Computed values

LiO₆Pb₂Ti (space group R3, #146) by r2SCAN meta-GGA -> calculated energy band gap 0.00 eV
Co₃Ni₄Pd (space group Cm, #8) by DFT (PBEsol) -> average volume per atom 11.0 A^3/atom
LaNi (space group Cmcm) by DFT (PBEsol) -> average volume per atom 21.7 A^3/atom
HfOSe (space group P4/nmm, #129), -2.25% biaxial strain in the (110) plane, other dimensions held by DFT (PBEsol) -> calculated Eg^dir 0.462 eV
Cr₇Ge (space group Pm3̄, #200) by r2SCAN meta-GGA -> average volume per atom 11.7 A^3/atom
Cu8Ga (space group I4/mmm) by DFT (PBEsol) -> DOS within ~0.2 eV of EF 0.328 states/eV per atom, Hill shear modulus 52.80 GPa, Young's modulus E in the Hill approximation 142.8 GPa, elastic stiffness constant C11 257.6 GPa, elastic stiffness constant C12 84.42 GPa, elastic stiffness constant C13 142.4 GPa
C₂₈H₁₀F₈Se₄ (space group P2₁/c, #14) by rVV10 (remark: without LO-TO splitting) -> highest-frequency Γ mode without LO–TO splitting 3193 1/cm
As₃RbZn₄ (space group P4/mmm, #123), +0.5% biaxial strain in the (001) plane by DFT (PBEsol) -> average volume per atom 22.0 A^3/atom; vs measured: unstrained As3RbZn4 (P4/mmm): volume = 22.52 Å³/atom (200 K, diffraction)
In2Al2NAs3 (space group P-4m2) by HSE06 hybrid DFT -> calculated Eg^dir 0.496 eV
Mg2ZnBN3 (space group P63/mmc), -2.25% biaxial strain in the (0001) plane, other dimensions held by DD-PBE0 -> calculated energy band gap 2.56 eV
MgPt₅Sn (space group P4/mmm, #123) by DFT (PBEsol) -> elastic stiffness constant C33 257.2 GPa, elastic stiffness constant C44 83.74 GPa, νH 0.325, aggregate compressional wave velocity VP 4.270 km s⁻¹, polycrystalline transverse sound velocity 2.172 km s⁻¹, Debye temperature from elastic wave velocities 283.2 K
ordered Zr₂FePtSb₀.₅As₁.₅ (space group C2, #5), -4.5% biaxial strain in the (100) plane, other dimensions held by HSE06 hybrid DFT -> calculated energy band gap 1.68 eV
C₅H₄O₃ (space group P2₁/c, #14) by vdW-DF2 (remark: doubtful) -> electron effective mass m* 4.32 m_0
FePt5 (space group P4/mmm), spins parallel by DFT (PBEsol) -> DOS within ~0.4 eV of EF 1.220 states/eV per atom, spin polarisation near the Fermi level -0.25 %, largest on-site spin moment 2.869 μ_B
YCuSnS3 (space group P21/m), +1.5% biaxial strain in the (001) plane by HSE06 hybrid DFT -> distance from Sn to its farthest first-shell neighbor 2.679 angstrom, lattice strain perpendicular to the (001) planes -1.125 %
BiOI, sheet by HSE06@PBE -> calculated energy band gap 2.30 eV